At the PBEsol level, SnAu (P6$_{3}$/mmc) shows a calculated E$_{g}$ of 0.00 eV. In experiments on SnAu (B8_1, P63/mmc), the band gap is 0 eV (a metal, no gap).
According to PBE, PbAl$_{2}$ZrO$_{6}$ (I$\bar{4}$2m) has a calculated E$_{g}$ of 1.97 eV.
At the PBEsol level, TaNb$_{2}$VO$_{10}$ (Pm) (-0.75% biaxial strain in the (001) plane) shows a calculated E$_{g}$ of 1.60 eV.
At the GW (G₀W₀@PBE) level, LuCuNBr (P3m1) (remark: doubtful) shows a calculated E$_{g}$ of 2.38 eV.
At the PBEsol level, a nanosheet of WSnSe$_{4}$ shows a calculated E$_{g}$ of 0.00 eV.
At the HSE03 level, CsCl-type TlCl shows a calculated E$_{g}$ of 2.80 eV. In experiments on it, the band gap is 3.2 eV (cubic).
According to HSE06@PBE, NaZnP (P4/nmm) (+1.5% uniaxial strain along [001]) has a calculated E$_{g}$ of 1.78 eV.
At the PBE level, Y$_{2}$HfGeO$_{7}$ (Cm) shows a calculated E$_{g}$ of 2.09 eV.
According to HSEsol, GeZnO2 (Pmc21) has a calculated E$_{g}$ of 3.00 eV.
At the PBEsol level, ZrTa3Nb4N8 (P3m1) shows a calculated E$_{g}$ of 0.00 eV.
At the vdW-DF2 level, a nanosheet of CdCl$_{2}$ (+1% biaxial strain in its plane) shows a calculated E$_{g}$ of 3.54 eV.
At the r2SCAN level, Al$_{10}$P$_{8}$SbAs (Pm) (on the lattice of Ga10P8SbAs) shows a calculated E$_{g}$ of 0.71 eV.
According to HSE06@PBE, Ga2Al3P2As3 (Cm) has a calculated E$_{g}$ of 2.11 eV.
According to PBE0, marcasite FeS$_{2}$ (Pnnm) has a calculated E$_{g}$ of 2.76 eV.
At the AM05 level, NbVN2 (Pmm2) (+0.8% biaxial strain in the (001) plane) shows a calculated E$_{g}$ of 0.00 eV.
At the HSE06 level, Ba$_{3}$ZrTi$_{2}$O$_{9}$ (P4/mmm) (+4.5% shear strain between [110] and [001]) shows a calculated E$_{g}$ of 3.14 eV.
At the PBE0 level, Mg2TiGeO6 (R3) shows a calculated E$_{g}$ of 5.78 eV.
At the GW (G₀W₀@PBE) level, monoclinic ordered SnS₀.₂₅Se₀.₂₅Te₀.₅ (No. 6) (+1.6% biaxial strain in the (001) plane, other dimensions held) shows a calculated E$_{g}$ of 0.95 eV.
According to PBE+D3(BJ), Cu$_{2}$Sb$_{2}$Te$_{5}$ (P$\bar{3}$m1) has a calculated E$_{g}$ of 0.00 eV.
According to HSE06, LiNbO$_{3}$ (P2$_{1}$/c) (-1.5% uniaxial strain along [100]) has a calculated E$_{g}$ of 4.89 eV. Experiment gives unstrained LiNbO3 (R3c) an optical gap of 3.81 eV (optical absorption).
At the PBE level, Pd$_{3}$Ga$_{2}$Sb$_{2}$ (C2/m) (on the lattice of Ni3Ga2Sb2) shows a calculated E$_{g}$ of 0.00 eV.
According to optB88-vdW, Lu$_{2}$Ni$_{12}$P$_{7}$ (P$\bar{6}$) (+4.5% biaxial strain in the (0001) plane) has a calculated E$_{g}$ of 0.00 eV.
According to LDA, NbMoCN (C2) has a calculated E$_{g}$ of 0.00 eV.
At the rev-vdW-DF2 level, In$_{3}$GaAl$_{2}$N$_{6}$ (Cm) (+2.4% biaxial strain in the (001) plane, other dimensions held) shows a calculated E$_{g}$ of 0.77 eV.